When α-zirconium monosilicide (#62) is calculated with GGA-PBE, the bulk modulus is 143 GPa.
When LaAuZn4Si2 (P4/mmm) is calculated with r²SCAN, the bulk modulus is 94 GPa.
When ZrMn2 (P63/mmc) is calculated with r²SCAN, the bulk modulus is 85 GPa. As measured, it has a bulk modulus of 150 GPa (powder, high-pressure X-ray diffraction).
When MnTc2N3 (#123) is calculated with r²SCAN, the bulk modulus is 288 GPa.
When SrZnSn (#194) is calculated with r²SCAN, the bulk modulus is 43 GPa.
When TiTaN2 (#141) is calculated with r²SCAN, the bulk modulus is 326 GPa.
When Pa2V (#191) is calculated with r²SCAN, the bulk modulus is 131 GPa.
We ran r²SCAN on ScCoSb (#62) and found that its bulk modulus is 108 GPa.